Compound, Symmetry, System, observed, Method, Remark, Result
ZnCd3Te2Se2, Pm, "(001)-plane biaxial strain: -2.25%, cell clamped out of plane", -, PBEsol, -, directional harmonic mean hole mass ⟨1/m_h*⟩⁻¹ 0.176 mₑ; strain energy E_s 11.31 meV per atom; mean in-plane stress (negative in compression) -2.731 GPa
Ag5CuSn6, P-3m1, -, -, SevenNet-l3i5 (machine-learned potential), -, elastic stiffness constant C11 66.80 GPa; elastic stiffness constant C12 68.97 GPa; elastic stiffness constant C13 47.72 GPa; elastic stiffness constant C33 92.00 GPa; elastic stiffness constant C44 22.23 GPa
C15 Au2Na, -, "(001) biaxial strain, ε = -0.5%", -, PET-MAD-S 1.6 (machine-learned potential), without LO-TO splitting, maximum zone-center phonon frequency (no LO-TO splitting) 200 cm^-1
InGaAlP3, P3m1, -2.25% uniaxial strain along [1-100], -, PBE, -, lowest optical phonon frequency at Γ (imaginary shown as negative) 58.03 cm^-1
Li5SbO, F-43m, using the Li5BiO cell parameters, -, r2SCAN, -, theoretical lowest direct bandgap 1.237 eV
RbAuSe, Cmcm, -, -, PBEsol, -, low-frequency dielectric constant 8.8
Ti3SrBa2O9, Pmm2, -, -, PBE, -, lattice parameter a 3.974 angstrom; cell parameter along the b axis 11.92 angstrom; c 4.147 angstrom; theoretical density 5.491 g/cm3; mean NN distance 2.082 angstrom; minimum distance from Sr to its nearest neighbors 2.678 angstrom
Au3In, Pm-3m, -, -, LDA, doubtful: it includes the strain energy of another functional's geometry, structural energy difference relative to the P-3m1 form -114.7 meV per atom
HfTiO4, Pc, "+1.5% uniaxial strain along [001], other dimensions held", -, PET-OMat-S (machine-learned potential), -, strain energy E_s 2.728 meV per atom; uniaxial stress (tension positive) 5.192 GPa
karrooite (Ti2MgO5), Cmcm, "(100) biaxial strain, ε = +1%", unstrained Ti2MgO5 (Cmcm): volume 11.37 Å³/atom (diffraction), rigid-ion Morse (force field), -, V/N 11.8 Å³/atom
HfMnSi, Cmcm, -, -, r2SCAN, -, total magnetic moment per atom 0.71 Bohr magnetons per atom
RuTa, R-3m, -, -, r2SCAN, -, heat of formation -0.03 eV per atom
MoSTe, R3m, "(0001) biaxial strain, ε = -2.4%", -, PET-MAD-S 1.6+D3(BJ) (machine-learned potential), -, lowest optical phonon frequency at Γ (imaginary shown as negative) 160.4 cm^-1
MoTiN2, P3m1, -, -, PET-OMat-S (machine-learned potential), -, lowest optical phonon frequency at Γ (imaginary shown as negative) 121.5 cm^-1
HfVCN, P4/mmm, "(001) biaxial strain, ε = +1%", -, PBE, -, theoretical band gap E_g 0.00 eV
alpha-cristobalite SiO2, P41212, -, "SiO2 (P42/mnm): optical gap 8.75 eV (single crystal, 290 K, optical absorption threshold)", PBE, -, theoretical lowest direct bandgap 5.456 eV
ordered Sn0.25Si0.25Ge0.5, I-42d, uniaxially strained by +2% along [001], -, GFN1-xTB (tight binding), -, strain energy E_s 2.030 meV per atom; uniaxial stress (tension positive) 1.318 GPa
AuPtCs2O6, Fm-3m, -, -, PBE, -, theoretical density 8.107 g/cm3; mean NN distance 2.213 angstrom; lattice parameter a 8.516 angstrom; average first-shell bond length around the O site 1.973 angstrom
Pb3S2Te, Cmcm, -, -, r2SCAN+rVV10, -, heat of formation -0.60 eV per atom
TaSbO5, I4mm, -, -, HSE06, -, theoretical lowest direct bandgap 3.789 eV
GeSi2N4, Cc, uniaxially strained by +1.6% along [100], -, PBE, -, lattice parameter a 6.683 angstrom; cell parameter along the b axis 9.341 angstrom; c 5.732 angstrom; theoretical density 4.218 g/cm3; mean NN distance 1.766 angstrom; minimum distance from Si to its nearest neighbors 1.732 angstrom
NiAg, Cmmm, -, -, PBE, -, total magnetic moment per atom 0.20 Bohr magnetons per atom
L10 FePt, P4/mmm, at 10 GPa, "FePt (P4/mmm): ordered moment 2.8 μB (for Fe, by neutron diffraction, on a bulk sample)", LDA, -, density of electronic states g(E) within roughly 0.2 eV on either side of the Fermi level 0.725 states/eV per atom; average v_F 4.604 10⁵ m/s; spin polarization ratio near the Fermi energy -22.08 %; highest spin moment of any atom 2.764 μB
ordered Hg0.5Cd0.5Se, P3m1, +4.5% [1-100]/[0001] shear strain, -, PBEsol, without LO-TO splitting, maximum zone-center phonon frequency (no LO-TO splitting) 180 cm^-1